Compound & Symmetry & Case & Theory & Remark & Result & experiment \\
\hline
B2 RuTi & Pm-3m, No. 221 & La at the Ti position (LaTi), doped with 12.5% lanthanum & r2SCAN meta-GGA & - & density of states within about 0.4 eV of the Fermi level 0.378 states/eV per atom & - \\
Pd7PtGe4Si4 & Fmm2 & middle pair & HSE06 hybrid DFT & doubtful: it includes the strain energy of another functional's geometry & interaction energy of the pair (negative for attraction) 0.014 eV & - \\
La$_{5}$P$_{4}$As & - & slab model of the (001) surface, approximately 11 Å thick, {110} in cubic notation & PBEsol+SOC & - & work function 3.32 eV & - \\
MgLa3Pt2AuIn2 & Amm2 & Hg substituting for In, 1 in 8 & HSE06 hybrid DFT & - & substitution energy 0.22 eV & - \\
NbGaO$_{4}$ & I4$_{1}$md, No. 109 & (110)-oriented surface, film 4.6 angstroms in thickness & r2SCAN+rVV10 & - & ionization energy 8.22 eV & - \\
InAg$_{2}$ & - & slab model of the (101) surface, approximately 8 Å thick, {610} in cubic notation & WC & - & density of states within about 0.2 eV of the Fermi level 0.379 states/eV per atom & - \\
Al$_{2}$InSc$_{4}$N$_{7}$ & Cm, No. 8 & neutral N vacancy (VN) (site 5 of 7), 42-atom cell, chemical potentials of the pure elements & OFR2 & doubtful: it includes the strain energy of another functional's geometry & formation energy 3.63 eV & - \\
Bi$_{2}$OS$_{2}$ & Cmme, No. 67 & Si at the S position (SiS) (4-fold site), substitution level 1/12 & optPBE-vdW & doubtful: the moment doesn't fit the electron count, so bands are partly filled on this k-mesh & net spin moment of the cell 1.376 μB; largest spin moment on one atom 0.249 μB & - \\
CuLaMgAsP & Cm, No. 8 & - & DFT (PBEsol) & - & hole mass (harmonic mean over directions) 0.358 m_e; energy of mixing from MgLaCuP2 and MgLaCuAs2 in the P3m1 structure 4.668 meV/atom & - \\
SnGe & Cm, No. 8 & - & TPSS & doubtful: it includes the strain energy of another functional's geometry & formation energy 0.05 eV per atom & - \\
Ag$_{2}$NaCl$_{3}$ & I4/mmm, No. 139 & - & PET-OMat-S+D3(BJ) (machine-learned potential) & - & elastic constant C44 8.18 GPa; Poisson's ratio (Hill average) 0.374; longitudinal speed of sound in a polycrystal 3.583 km/s; transverse speed of sound in a polycrystal 1.605 km/s; elastic Debye temperature 195.2 K & - \\
AlPdMg$_{4}$ & I422, No. 97 & (100)-oriented surface, film 10.1 angstroms in thickness & MS-B86bl & doubtful & density of states within about 0.2 eV of the Fermi level 0.446 states/eV per atom & - \\
W$_{2}$TiMoTe$_{8}$ & #187 & neutral vacant W site (Va$_{W}$), 36-atom simulation cell & HSE06 hybrid DFT & - & density of states within about 0.4 eV of the Fermi level 0.334 states/eV per atom & - \\
BiYO$_{3}$ & C2/c, No. 15 & As at the Bi position (AsBi), substitution level 1/8 & r2SCAN meta-GGA & - & calculated widest gap near the Fermi level 3.464 eV; calculated gap between filled and empty levels 3.464 eV & BiYO3 (defective fluorite-type cubic, Fm-3m): smallest direct gap = 3.6 eV (film, spectroscopic ellipsometry and optical transmission) \\
Sr4BiBr5 & C2/m & - & PET-OMat-S (machine-learned potential) & without LO-TO splitting & highest zone-center phonon 143 cm⁻¹ & - \\
SnZnPSb & Cc, No. 9 & (010)-oriented surface, film 4.2 angstroms in thickness & DFT (PBEsol) & - & surface energy 0.53 J/m² & - \\